DFT results

Task: estimate the HSE12 result for Cu2InCoSe4 [No. 121].
Answer: volume 23 Å³/atom

Task: estimate the WC result for CaPdBi2O6 [No. 146].
Answer: volume 14 Å³/atom

Q: What does SCAN+rVV10 give for AgHSe [No. 39] (+2% biaxial strain in the (100) plane)?
A: The volume is 20 Å³/atom.

Q: What does PBEsol give for AlB3SbAs3 [No. 6]?
A: The volume is 17 Å³/atom.

Q: What does PET-OMat-S (machine-learned potential) give for B3P2Sb [P3m1]?
A: The volume is 14 Å³/atom.

Q: What does PBEsol give for Zr2As [No. 139] (-2% uniaxial strain along [001])?
A: The volume is 19 Å³/atom.

Q: What does r2SCAN give for Ti3Mo3Ge2Si [No. 189] (+2% uniaxial strain along [0001])?
A: The volume is 16 Å³/atom.

Q: What does PBEsol give for Zr2VMo [No. 166]?
A: The volume is 18 Å³/atom.

Q: What does PBEsol give for Ba2As [I4/mmm] (+3% biaxial strain in the (100) plane)?
A: The volume is 37 Å³/atom.
In the lab, unstrained Ba2As (I4/mmm) shows a volume of 38.07 Å³/atom (diffraction).

Q: What does r2SCAN+D4 give for SrCu2O2 [No. 141] (-1% uniaxial strain along [001])?
A: The volume is 14 Å³/atom.

Task: estimate the MEAM (force field) result for aluminum nitride [No. 216] (-2% uniaxial strain along [110]).
Answer: volume 10 Å³/atom
In experiments on unstrained AlN (P63mc), the volume is 10.43 Å³/atom (diffraction).

Q: What does optB88-vdW give for Cs2MoOF5 [No. 107]?
A: The volume is 20 Å³/atom.

Q: What does GFN1-xTB (tight binding) give for beta-Ga2O3 [C2/m] (at 5 GPa)?
A: The volume is 11 Å³/atom.
In experiments on Ga2O3 (C2/m) at ambient pressure, the volume is 10.44 Å³/atom (273 K, diffraction).

Task: estimate the HSEsol result for cubic MgTi2O4 (+2% uniaxial strain along [001]).
Answer: volume 11 Å³/atom

Task: estimate the optB88-vdW result for ZnSiSb2 [I-42d] (+1% biaxial strain in the (100) plane).
Answer: volume 29 Å³/atom

Q: What does r2SCAN give for TaCuSe2 [P63mc]?
A: The volume is 19 Å³/atom.

Task: estimate the BEEF-vdW result for Ni5GeAs [No. 123].
Answer: volume 13 Å³/atom

Task: estimate the PET-MAD-S 1.6 (machine-learned potential) result for Ca4SeS2Te [Pmmm].
Answer: volume 26 Å³/atom

Q: What does SevenNet-l3i5 (machine-learned potential) give for Hf2SiGe3N8 [No. 12]?
A: The volume is 11 Å³/atom.

Q: What does optB88-vdW give for LiTaSe2 [No. 187]?
A: The volume is 19 Å³/atom.

Task: estimate the PET-OMAD-S (machine-learned potential) result for monoclinic indium germanate.
Answer: volume 13 Å³/atom
In experiments on it, the volume is 12.73 Å³/atom (300 K, diffraction).

Q: What does N12 give for YCuMnGe2 [No. 119]?
A: The volume is 16 Å³/atom.

Q: What does rVV10 give for MgAg2SnS4 [P-42m] (-3% biaxial strain in the (001) plane)?
A: The volume is 24 Å³/atom.

Task: estimate the HSE06 result for SiGe4C [I-4m2] (at 3 GPa).
Answer: volume 18 Å³/atom

Q: What does LDA give for KRbMg2As2 [P4mm]?
A: The volume is 26 Å³/atom.

Q: What does PET-MAD-S 1.6 (machine-learned potential) give for HfAg2 [No. 191]?
A: The volume is 19 Å³/atom.

Q: What does LDA give for silica [No. 5] (+1.5% uniaxial strain along [100])?
A: The volume is 16 Å³/atom.
When unstrained SiO2 (P3221) is measured, the volume is 12.56 Å³/atom (diffraction).

Q: What does PET-OMAD-S (machine-learned potential) give for Sn2Si3C4Ge [No. 160] (at 4.5 GPa)?
A: The volume is 14 Å³/atom.

Task: estimate the MACE-MPA-0 (machine-learned potential) result for NbC [Amm2].
Answer: volume 12 Å³/atom
Measurements on NbC (Fm-3m) find a volume of 11.16 Å³/atom (diffraction).

Task: estimate the PBEsol+D3(BJ)-ATM result for In3BN3P [No. 156].
Answer: volume 14 Å³/atom

Q: What does SevenNet-0 (machine-learned potential) give for V4AlMo3 [No. 69]?
A: The volume is 15 Å³/atom.

Task: estimate the r2SCAN result for InAlN2 [No. 31].
Answer: volume 13 Å³/atom